Computed values

[HSE06] SnSSe [C2/m]: calculated electronic band gap = 1.40 eV [experimental value: SnSSe (alloy, P-3m1): band gap = 1.59 eV (nanostructure, diffuse reflectance)]
[PBEsol] ZrAsBr [P3m1, #156]: calculated electronic band gap = 1.29 eV
[HSEsol] SnGeO₄ [Pmmm, #47]: calculated electronic band gap = 2.45 eV
[r²SCAN] InGaAlAs3 [P63mc]: calculated electronic band gap = 0.59 eV
[PBE+D3(BJ)] InGaS2 [P-3m1], sheet, 2 layers: calculated electronic band gap = 1.55 eV
[WC] BN(110) surface [F4̄3m, #216], 12.7 Å thick film: calculated electronic band gap = 2.43 eV [experimental value: bulk BN (zincblende, F-43m): band gap = 6.3 eV (single crystal, indirect, band edge emission)]
[PBEsol] cristobalite SiO₂(001) surface [P4₁2₁2, #92], 5.3 Å thick film: calculated electronic band gap = 3.73 eV [experimental value: bulk SiO2 (amorphous, fused silica): band gap = 9.0 eV (298 K)]
[PW91] AlGa₃As₄ [Cm, #8]: calculated electronic band gap = 0.42 eV [experimental value: Ga0.75Al0.25As (alloy, F-43m): band gap = 1.81 eV (film, 300 K, direct, reflectivity)]